- NbIr3 (R-3m): r2SCAN lattice constant a 5.522 Å, lattice constant c 6.761 Å, density 18.68 g/cm³, mean distance to the nearest neighbour 2.760 Å, mean distance from Nb to its 12 nearest neighbours 2.761 Å [experiment: NbIr3 (L12, Pm-3m): density = 18.8 g/cm³]
- 15R-SiC (#160), ε_[11-20] = -1.6%, uniaxial: HSE06 lattice constant a 3.069 Å, lattice constant c 37.75 Å, density 3.276 g/cm³, mean distance to the nearest neighbour 1.869 Å, shortest distance from C to its first shell of neighbours 1.868 Å, longest distance from C to its first shell of neighbours 1.889 Å [experiment: unstrained SiC (15R, R3m): a = 3.08, c = 37.801 Å, density = 3.21 g/cm³]
- Ti2NiAu (P4mm): r2SCAN lattice constant a 3.165 Å, lattice constant c 6.026 Å, density 9.665 g/cm³, mean distance to the nearest neighbour 2.620 Å, shortest distance from Ti to its first shell of neighbours 2.525 Å, longest distance from Ti to its first shell of neighbours 3.258 Å
- HfAu4Ga (#65): PBEsol lattice constant a 4.898 Å, lattice constant b 8.654 Å, lattice constant c 4.892 Å, density 16.59 g/cm³, mean distance to the nearest neighbour 2.830 Å
- CH3Cl (#36), at 6 GPa: HSE06+D3 lattice constant a 5.700 Å, lattice constant b 4.580 Å, lattice constant c 6.860 Å, density 1.873 g/cm³, mean distance to the nearest neighbour 1.217 Å, shortest distance from Cl to its first shell of neighbours 1.759 Å
- Mg2Sc3Cu (P4/mmm): r2SCAN lattice constant a 3.278 Å, lattice constant c 11.90 Å, density 3.207 g/cm³, mean distance to the nearest neighbour 2.980 Å
- Sc2Se (#194): r2SCAN lattice constant a 3.593 Å, lattice constant c 12.28 Å, density 4.085 g/cm³, mean distance to the nearest neighbour 2.736 Å
- CdTiTeO6 (#149): HSE06 lattice constant a 5.145 Å, lattice constant c 4.849 Å, density 5.735 g/cm³, mean distance to the nearest neighbour 1.969 Å
- Si5C (#119): r2SCAN lattice constant a 3.579 Å, lattice constant c 15.42 Å, density 2.563 g/cm³, mean distance to the nearest neighbour 2.167 Å, shortest distance from Si to its first shell of neighbours 2.049 Å, longest distance from Si to its first shell of neighbours 2.294 Å
- LuCuO2 (#166), (10-10) plane strained biaxially by +2%: HSE06 lattice constant a 3.424 Å, lattice constant c 17.48 Å, density 7.468 g/cm³, mean distance to the nearest neighbour 1.949 Å, shortest distance from Cu to its first shell of neighbours 1.852 Å, longest distance from Cu to its first shell of neighbours 1.852 Å
- ZnO (P3m1): HSE06 lattice constant a 3.238 Å, lattice constant c 13.14 Å, density 5.661 g/cm³, mean distance to the nearest neighbour 1.978 Å, shortest distance from Zn to its first shell of neighbours 1.977 Å, longest distance from Zn to its first shell of neighbours 1.984 Å [experiment: ZnO (zincite, P63mc): density = 5.6 g/cm³ (synthetic)]
- AgCuCdGeSe4 (#82): r2SCAN lattice constant a 5.887 Å, lattice constant c 11.39 Å, density 5.656 g/cm³, mean distance to the nearest neighbour 2.464 Å, mean distance from Se to its 4 nearest neighbours 2.528 Å
- CsRbSe (#131): PBEsol lattice constant a 5.767 Å, lattice constant c 8.138 Å, density 3.648 g/cm³, mean distance to the nearest neighbour 3.529 Å
- LiThNSe (R-3m): r2SCAN lattice constant a 4.076 Å, lattice constant c 31.92 Å, density 7.201 g/cm³, mean distance to the nearest neighbour 2.428 Å
- YRu2GeSi (#42): r2SCAN lattice constant a 5.937 Å, lattice constant b 5.938 Å, lattice constant c 9.677 Å, density 7.627 g/cm³, mean distance to the nearest neighbour 2.530 Å, mean distance from Y to its 18 nearest neighbours 3.256 Å
- Ta2Nb7 (#12), (100) plane strained biaxially by -1%: r2SCAN lattice constant a 13.81 Å, lattice constant b 4.622 Å, lattice constant c 5.433 Å, density 10.42 g/cm³, mean distance to the nearest neighbour 2.820 Å, shortest distance from Nb to its first shell of neighbours 2.809 Å
- NbRuCu4 (#216): r2SCAN lattice constant a 6.714 Å, density 9.834 g/cm³, mean distance to the nearest neighbour 2.506 Å
- CrSiTe3 (#148): r2SCAN+D3(BJ) lattice constant a 6.797 Å, lattice constant c 20.79 Å, density 5.544 g/cm³, mean distance to the nearest neighbour 2.520 Å, mean distance from Cr to its 6 nearest neighbours 2.778 Å [experiment: a = 6.772, c = 20.671 Å (layered rhombohedral, hexagonal setting, powder XRD), density = 5.621 g/cm³ (hexagonal, calculated from X-ray cell)]
- CsRb2At3 (#164): r2SCAN lattice constant a 5.441 Å, lattice constant c 13.37 Å, density 4.522 g/cm³, mean distance to the nearest neighbour 3.828 Å, shortest distance from Cs to its first shell of neighbours 3.951 Å, longest distance from Cs to its first shell of neighbours 3.951 Å
- MgCdSTe (#156): r2SCAN lattice constant a 4.359 Å, lattice constant c 7.074 Å, density 4.227 g/cm³, mean distance to the nearest neighbour 2.559 Å
- Heusler ScCu2Ga (#225): r2SCAN lattice constant a 6.132 Å, density 6.966 g/cm³, mean distance to the nearest neighbour 2.655 Å [experiment: a = 6.158 Å (diffraction)]
- Cd4SSe3 (R3m), +2% biaxial strain in the (0001) plane: HSE06 lattice constant a 4.383 Å, lattice constant c 41.47 Å, density 5.190 g/cm³, mean distance to the nearest neighbour 2.633 Å, shortest distance from Se to its first shell of neighbours 2.664 Å, longest distance from Se to its first shell of neighbours 2.672 Å
- Mo3Ru5 (#187): r2SCAN lattice constant a 2.741 Å, lattice constant c 17.54 Å, density 11.54 g/cm³, mean distance to the nearest neighbour 2.693 Å
- SnPt2S4Se2 (#156), ε_[1-100] = -1.5%, uniaxial: r2SCAN+D3(BJ) lattice constant a 3.600 Å, lattice constant c 16.58 Å, density 7.030 g/cm³, mean distance to the nearest neighbour 2.469 Å, shortest distance from Se to its first shell of neighbours 2.473 Å, longest distance from Se to its first shell of neighbours 2.658 Å